Computed values

Compound	Space group	measured	Method	Remark	Calculated bandgap energy [eV]
Bi2O10SeTe2	No. 15	-	r²SCAN	-	3.98
In2N4SnZn	No. 121	-	r²SCAN	-	0.11
Ga12Ho4Pt	No. 229	-	HSE	4f levels left out	0.00
ordered ZnSe0.2S0.8	No. 119	-	HSE	-	2.96
GeI3	No. 62	-	HSE	-	2.66
Ba3I2S4	No. 12	-	HSE	-	2.97
SrIn2P2	P63/mmc	-	HSE	-	1.02
ordered V5Ge1.5Si1.5	No. 42	-	r²SCAN	-	0.00
CoNiSi	No. 62	-	r²SCAN	-	0.00
SbF3	Ama2	optical gap 4.3 eV (UV-vis-NIR absorption edge)	HSE	-	5.87
CoAl2O4 (cobalt(II) aluminate)	No. 227	CoAl2O4 (Fd-3m): band gap 3.9 eV (powder, nanostructure, diffuse reflectance)	HSE	-	5.09
Al6Ge5	No. 167	-	G0W0 with spin-orbit coupling	-	0.82
H9KMg3Rb2	No. 194	-	r²SCAN	-	3.35
Ca(SCN)2	C2/c	-	HSE	-	4.59
AlK3Sb2	No. 72	-	HSE	-	1.47
rucklidgeite (Bi2PbTe4)	No. 166	band gap 0.23 eV (an indirect gap, at 17 K, by angle-resolved photoemission, on a single crystal)	HSE	-	0.78